Computed values

compound  space group  case  experiment  method  calculated band-gap energy [eV]
Ag2HgSiSe3Te  Cm  +1.5% biaxial strain parallel to (001), zero out-of-plane strain  -  optB86b-vdW  0.00
MgAl2GeN4  Pm  -  -  r²SCAN0  4.73
ordered Mg0.5Zn0.5O  P4/mmm  at a pressure of 5 GPa  Mg0.5Zn0.5O (alloy): band gap 4.5 eV (film)  DD-r²SCANH  4.74
AlSc2In  Pmmm  -  -  HSE06  0.00
YScAl2N4  P2/m  +2.4% biaxial strain in the (001) plane  -  evGW0@r²SCAN  1.72
Ru3As7P5  P1  uniaxial strain ∥ [010]: +2%  -  HSE06  1.43
Cd3HgZn2S6  P3m1  -  -  HSE06  1.83
Li2CdSiSeTe3  Cm  -  -  HSE06  2.02
La2InGaO6  R-3  -  -  HSE06  5.03
LaZnGa2  R-3m  -  -  LDA  0.00
Mg2HgSeTe2  Cm  -  -  HSE06  1.85
SnS2  P21  -  SnS2 (P-3m1): band gap 2.29 eV (300 K, piezoreflectance)  MS0  2.01
GaAlN2  P3m1  on the lattice of InAlN2  -  LDA  1.93
Ca2Mg4SSe5  P-1  -  -  HSE06  3.49
TaNb2N3  Imm2  -  -  HSE06  0.85
Sr2CaAu  P4mm  -  -  r2SCAN  0.00
Pd4Cu  I4/mmm  -  -  AM05  0.00
Cs5AgBr4  I4/mmm  -  -  DSH  2.76
ScZn2SbS3O3  P1  -  -  HSE12  2.29
Cd4SnS5  I4/mmm  -  -  AM05  0.00
B3N2As  C222  -  -  HSEsol  1.57
MgHgZn2S4  R3m  -  -  DD-RSH-CAM+SOC  2.45
ordered Zr0.75Ti0.25S2  R-3m  at a pressure of 8 GPa  -  TASK  0.22
cubic perovskite LiTaO3  -  -  LiTaO3 (R3c): band gap 4.7 eV  PBEsol  2.34